Computed values

KO in Cmce, +0.75% uniaxial strain along [100] by DFT-PBEsol => cell volume per atom 18.7 Å³ per atom; vs measured: unstrained KO (Cmce): volume = 19.10 Å³/atom (diffraction)
CuNiAl in P3m1 by DFT-HSE06 => cell volume per atom 12.6 Å³ per atom
BaFeRhO6 in P312, P = 3 GPa by DFT (LDA) => cell volume per atom 13.0 Å³ per atom
Rb4ZnCdPbSn in Cm by MACE-MPA-0 (machine-learned potential) => cell volume per atom 42.3 Å³ per atom
CoPtPdNi5 in P4/mmm by PET-OMat-S (machine-learned potential) => cell volume per atom 12.1 Å³ per atom
In2O in P-3m1 by DFT-PBEsol => cell volume per atom 19.5 Å³ per atom
Cu2SnTe3 in Cc, -3% strain applied along the [001] axis by DFT-PBEsol => cell volume per atom 27.7 Å³ per atom
D022 TaPd3, biaxially strained by +1% in the (110) plane by DFT-r2SCAN => cell volume per atom 15.4 Å³ per atom; vs measured: unstrained TaPd3 (I4/mmm): volume = 15.01 Å³/atom (diffraction)